At the rVV10 level, θ-Fe4Al13 in C2/m shows a ΔEf of -0.32 eV atom⁻¹.
According to hybrid DFT (HSE06), melilite-type distrontium magnesium disilicate has a lattice parameter along the a axis of 8.020 Å and a lattice parameter c of 5.175 Å. In the lab, it shows a = 8.011, c = 5.164 Å (295 K, powder XRD).
According to optB88-vdW, Nb in Im-3m has a longitudinal sound speed of 4.80 km/s, a speed of sound (shear) of 1.43 km/s and a T_Debye of 169 K. Experiment gives it a longitudinal speed of sound of 4.92 km/s (polycrystal, 293 K), a transverse speed of sound of 2092 m/s (293 K) and a Debye temperature of 275 K (low-temperature value).
According to LAK, orthorhombic cobalt monophosphide has a ΔEf of -0.24 eV atom⁻¹. Experimentally, it has a formation enthalpy of -125.6 kJ/mol (298 K, relative to white phosphorus).